DFT results

| Compound | Space group | Case | Method | Remark | Result | experiment |
|---|---|---|---|---|---|---|
| cubic LaIn₃ | Pm3̄m | - | PET-OMAD-S (machine-learned potential) | - | longitudinal speed of sound in a polycrystal 3.499 km/s; transverse speed of sound in a polycrystal 1.881 km/s; elastic Debye temperature 211.2 K | Debye temperature 168.5 K (calorimetric, from lattice specific heat above 20 K) |
| anatase HfO₂ | - | -1% biaxial strain in the (001) plane | PBE | - | lattice constant a 3.965 Å; lattice constant c 10.71 Å; density 8.299 g/cm³; mean distance to the nearest neighbour 2.053 Å; shortest distance from O to its first shell of neighbours 2.053 Å; longest distance from O to its first shell of neighbours 2.146 Å | unstrained HfO2 (phase not stated): density 10.2 g/cm³ |
| NbWAsP3 | Cm | +2.4% biaxial strain in the (001) plane | PBEsol | - | density of states within about 0.2 eV of the Fermi level 0.456 states/eV per atom; energy relative to the unstrained cell 15.15 meV/atom; mean in-plane stress, positive in tension 6.092 GPa | - |
| cubic Co₃AlB | Pm3̄m | - | LDA | - | largest spin moment on one atom 0.002 μB | - |
| trigonal V₂Te₃ | P3̄1c | - | PET-OMat-S (machine-learned potential) | without LO-TO splitting | top optical phonon 219 cm⁻¹ | - |
| trigonal MgCdHgSe₃ | P3m1 | - | PET-OMAD-S (machine-learned potential) | - | elastic constant C44 11.42 GPa; Poisson's ratio (Hill average) 0.377; longitudinal speed of sound in a polycrystal 3.375 km/s; transverse speed of sound in a polycrystal 1.500 km/s; elastic Debye temperature 166.6 K | - |
| monoclinic SnGeO₃ | C2/m | - | vdW-DF-cx | - | hole mass (harmonic mean over directions) 0.477 m_e | - |
| hexagonal TaNbC₂ | P6̄m2 | - | PET-OMat-S (machine-learned potential) | - | lowest optical phonon at the zone centre (negative if imaginary) 183.9 cm⁻¹ | - |
| orthorhombic Zr₂SnGeO₈ | Cmm2 | - | PBEsol | - | mean electron mass 0.63 electron masses | - |
| 1T-TaSe₂ | - | - | optB88-vdW | without LO-TO splitting | top optical phonon 257 cm⁻¹ | - |
| orthorhombic Mo₂RuN₃ | Cmc2₁ | - | PBEsol | - | density of states within about 0.4 eV of the Fermi level 0.518 states/eV per atom | - |
| TmVO4 | I41/amd | - | PBE | - | theoretical band gap 0.25 eV | band gap 3.7 eV (optical measurement) |
| orthorhombic VNiZn | Imm2 | - | PBE | - | energy of formation -0.06 eV per atom | - |
| orthorhombic GaAl₂Sb₃ | Imm2 | - | PBE | - | theoretical smallest direct gap 0.694 eV | - |
| cubic CsSnI₃ | Pm3̄m | on the lattice of CsSnBr3 | r2SCAN | - | longitudinal speed of sound in a polycrystal 3.362 km/s; transverse speed of sound in a polycrystal 1.646 km/s; elastic Debye temperature 161.1 K | - |
| tetragonal SnSi₄C₅ | I4̄m2 | -1.5% biaxial strain in the (100) plane | GFN1-xTB (tight binding) | - | volume 11.4 Å³ per atom | - |
| HfRuC | P-62m | - | PET-MAD-S 1.6 (machine-learned potential) | - | elastic constant C44 134.8 GPa | - |
| rhombohedral SiNbCN | R3m | - | PET-OMat-S (machine-learned potential) | - | volume 9.7 Å³ per atom | - |
| GeSi3 | P-6m2 | +1.5% biaxial strain in the (11-20) plane, other dimensions held | PET-OMAD-S (machine-learned potential) | - | lowest optical phonon at the zone centre (negative if imaginary) 64.10 cm⁻¹ | - |
| ZrSSe | - | nanosheet | GFN1-xTB (tight binding) | - | mean in-plane Young's modulus of the sheet 44.98 N/m | - |
| tetragonal MnFePd₃Ni₃ | P4̄m2 | - | vdW-DF2 | - | density of states within about 0.2 eV of the Fermi level 0.763 states/eV per atom; spin polarisation near the Fermi level -57.22 %; largest spin moment on one atom 3.692 μB | - |
| cubic CuCd | Pm3̄m | +1.5% biaxial strain in the (001) plane | PET-OMat-S (machine-learned potential) | - | volume 16.4 Å³ per atom | - |
| loellingite FeAs₂ | - | - | LDA | - | density 7.881 g/cm³; mean distance to the nearest neighbour 2.314 Å; lattice constant a 5.219 Å; lattice constant b 5.874 Å; lattice constant c 2.827 Å; mean distance from the Fe site to its 6 nearest neighbours 2.330 Å | density 7.4 g/cm³ (loellingite), a = 5.301, b = 5.986, c = 2.882 Å (diffraction, on the paper's own axes) |
| FeCoNi2 | Pmm2 | - | PBEsol | - | energy of formation -0.06 eV per atom | - |